hexagonal Ta₄SnC₂Se (space group P6̄m2, no. 187) by r2SCAN => density of states N(E) averaged over approximately EF ± 0.2 eV 0.363 states/eV per atom
La3Sb2Te (space group P-3m1) by LDA => ΔHf -1.44 eV per atom
tetragonal CaIr₂Pb₇ (space group I4/mmm, no. 139) by PET-OMat-S (machine-learned potential) => C44 13.75 GPa, polycrystalline Poisson's ratio ν (Hill average) 0.372, vL (polycrystal) 2.700 km/s, vt (polycrystal) 1.218 km/s, elastic-constant Debye temperature TD 136.4 K
monoclinic AgCNS (space group C2/c, no. 15), -0.5% biaxial strain in the (100) plane by LC-ωPBE => computed E_gap 8.50 eV; vs experiment: AgCNS (C2/c): band gap 3.4 eV (powder, nanostructure, diffuse reflectance)
Y3Ni2Ag3 (space group P-62m) by OFR2 => density of states N(E) averaged over approximately EF ± 0.2 eV 0.712 states/eV per atom
rhombohedral Ag₇Cu (space group R3̄m, no. 166) by N12 => density of states N(E) averaged over approximately EF ± 0.2 eV 0.269 states/eV per atom
orthorhombic ZnSnO₂ (space group Imma, no. 74) by r2SCAN+rVV10 (remark: doubtful: it includes the strain energy of another functional's geometry) => ΔHf -1.30 eV per atom
tetragonal Ta₈Ru₃Cu₅ (space group P4mm, no. 99) by HSE06 => computed E_gap 0.00 eV